Benchmark for EuPO4 (P21/c)

### Volume
| source | value | notes |
|---|---|---|
| RPBE | 12.99 Å³/atom | calculated |
| GGA-PBE | 12.4 Å³/atom | calculated |
| revPBE+D3 | 12.11 Å³/atom | calculated |
| PBE0 | 11.85 Å³/atom | calculated |
| HSE06 hybrid DFT | 11.86 Å³/atom | calculated |
| r2SCAN meta-GGA | 11.89 Å³/atom | calculated |
| HSE06+D3 | 11.54 Å³/atom | calculated |
| r²SCAN+D3 | 11.75 Å³/atom | calculated |
| rev-vdW-DF2 | 12.06 Å³/atom | calculated |
| DFT-LDA | 11.38 Å³/atom | calculated |
| vdW-DF2 | 12.9 Å³/atom | calculated |
| vdW-DF3-opt2 | 11.98 Å³/atom | calculated |
| optB86b-vdW | 12.02 Å³/atom | calculated |
| BLYP | 12.82 Å³/atom | calculated |
| measured | 11.57 Å³/atom | diffraction |
| measured | 11.73 Å³/atom | diffraction |

### Bulk modulus
| source | value | notes |
|---|---|---|
| HSE06+D3 | 132 GPa | calculated |
| GGA-PBEsol | 109 GPa | calculated |
| PBE0 | 123 GPa | calculated |
| revPBE | 78.4 GPa | calculated |
| GGA-PBE | 92.9 GPa | calculated |
| RPBE, Reuss's bound, as under hydrostatic pressure | 69.6 GPa | calculated |
| B3LYP | 117 GPa | calculated |
| DFT-LDA | 126 GPa | calculated |
| HSE06 hybrid DFT | 122 GPa | calculated |
| r2SCAN meta-GGA | 117 GPa | calculated |
| r²SCAN0 | 134 GPa | calculated |
| PBE+D3 | 103 GPa | calculated |
| r²SCAN+D3 | 122 GPa | calculated |
| revPBE, Reuss's bound, as under hydrostatic pressure | 75.7 GPa | calculated |
| measured | 127 GPa | polycrystal |

### Formation energy
| source | value | notes |
|---|---|---|
| DFT-LDA | -3.101 eV/atom | calculated |
| r²SCAN+D3 | -3.02 eV/atom | calculated |
| optB86b-vdW | -2.878 eV/atom | calculated |
| r2SCAN meta-GGA | -2.972 eV/atom | calculated |
| BLYP | -2.73 eV/atom | calculated |
| r²SCAN0 | -3.071 eV/atom | calculated |
| rVV10 | -2.876 eV/atom | calculated |
| PBE0 | -2.874 eV/atom | calculated |
| HSE06 hybrid DFT | -2.859 eV/atom | calculated |
| GGA-PBEsol | -2.81 eV/atom | calculated |
| r²SCAN+rVV10 | -3.043 eV/atom | calculated |
| GGA-PBE | -2.692 eV/atom | calculated |
| B3LYP | -2.923 eV/atom | calculated |
| LAK | -2.968 eV/atom | calculated |
| measured | -1870 kJ/mol, or -3.231 eV/atom | formation enthalpy, powder, 298 K, oxide melt solution calorimetry |

### Young's modulus
| source | value | notes |
|---|---|---|
| r2SCAN meta-GGA | 153 GPa | calculated |
| revPBE+D3 | 132 GPa | calculated |
| r²SCAN+D4 | 158 GPa | calculated |
| PBE0 | 156 GPa | calculated |
| DFT-LDA | 161 GPa | calculated |
| GGA-PBE | 121 GPa | calculated |
| revPBE | 102 GPa | calculated |
| RPBE | 94.5 GPa | calculated |
| r²SCAN+D3 | 159 GPa | calculated |
| HSE06 hybrid DFT | 154 GPa | calculated |
| GGA-PBEsol | 142 GPa | calculated |
| r²SCAN0 | 171 GPa | calculated |
| HSE06+D3 | 170 GPa | calculated |
| BLYP | 112 GPa | calculated |
| measured | 162 GPa | polycrystal |
| measured | 158 GPa | monazite |

### Shear modulus
| source | value | notes |
|---|---|---|
| GGA-PBE | 47.2 GPa | calculated |
| HSEsol | 65.7 GPa | calculated |
| HSE06 hybrid DFT | 59.5 GPa | calculated |
| RPBE | 36.8 GPa | calculated |
| r²SCAN0 | 66.6 GPa | calculated |
| GGA-PBEsol | 55.1 GPa | calculated |
| r²SCANh | 63.5 GPa | calculated |
| r²SCAN+D4 | 61.7 GPa | calculated |
| PBE0 | 60.3 GPa | calculated |
| DFT-LDA | 62.3 GPa | calculated |
| B3LYP | 56.5 GPa | calculated |
| r2SCAN meta-GGA | 59.5 GPa | calculated |
| BLYP | 43.7 GPa | calculated |
| HSE06+D3 | 66.1 GPa | calculated |
| measured | 62 GPa | polycrystal |
| measured | 63 GPa | monazite |